DFT results

Compound & Symmetry & System & Method & Largest local magnetic moment (spin contribution) [μ_B] & lab value \\
\hline
F5 Mn1 Rb2 & P4/mmm, No. 123 & on the lattice of Cs2MnF5 & LDA+U & 3.738 & unstrained F5 Mn1 Rb2 (P4/mmm): ordered moment 3.3 μB (for Mn, neutron powder diffraction) \\
americium(II) bromide (AmBr2) & P21/c, No. 14 & - & WC & 6.616 & - \\